DFT-r2SCAN predicts that zinc-blende CdTe (F-43m) (+3% uniaxial strain along [001]) has a volume of 35.5 Å³ per atom. In experiments on unstrained CdTe (F-43m), the volume is 34.01 Å³/atom (diffraction).
DFT-PBEsol gives Os (P63/mmc) (-1.6% biaxial strain in the (0001) plane) a strain normal to the (0001) plane of 0.731 %.
DFT-PBEsol predicts that rock-salt MgSe (Fm3̄m) has a volume of 20.2 Å³ per atom.
DFT-HSE06 predicts that trigonal MgGeN₂ (P3m1) (biaxial ε∥ = +0.8%, (0001) plane) has a calculated smallest direct gap of 1.350 eV. Experimentally, MgGeN2 (Pna21) has a band gap of 4.28 eV (film, optical transmittance).